With GGA-PBE, we obtain for the Mn-Rh-In compound MnRhIn2 (space group Fm-3m) (external pressure of 3 GPa) a net moment of 0.94 μB per atom.
With LDA, we obtain for potassium hexabromostannate (K2SnBr6) (space group Fm-3m) (external pressure of 2 GPa) a lattice constant a of 10.01 Å, a density of 4.482 g/cm³, a mean distance to the nearest neighbour of 2.784 Å and a mean distance from the Sn site to its 6 nearest neighbours of 2.568 Å. Experiment gives K2SnBr6 (J1_1 (K2PtCl6 type), Fm-3m) at ambient pressure a = 10.5 Å (diffraction). Experiment gives K2SnBr6 (phase not stated) at ambient pressure a density of 3.783 g/cm³.
With GGA-PBEsol, we obtain for Sc3B5As8 (space group Pm) a density of 4.994 g/cm³, a mean distance to the nearest neighbour of 2.149 Å, a lattice constant a of 5.647 Å, a lattice constant b of 3.336 Å, a lattice constant c of 14.08 Å and a β of the conventional cell of 98.86 °.
With GGA-PBE, we obtain for Heusler Ni2MnSb (space group Fm-3m) a volume of 13.9 Å³ per atom. When it is measured, the volume is 13.50 Å³/atom (diffraction).